According to SevenNet-0 (machine-learned potential), moganite (SiO₂) [#15] has a V/N of 14 Å³/atom. When SiO2 (C2/c) is measured, the volume is 12.67 Å³/atom (298 K, diffraction). According to PET-MAD-S 1.6 (machine-learned potential), Na₂MgCl₄ (sodium magnesium chloride) [#55] has a V/N of 22 Å³/atom.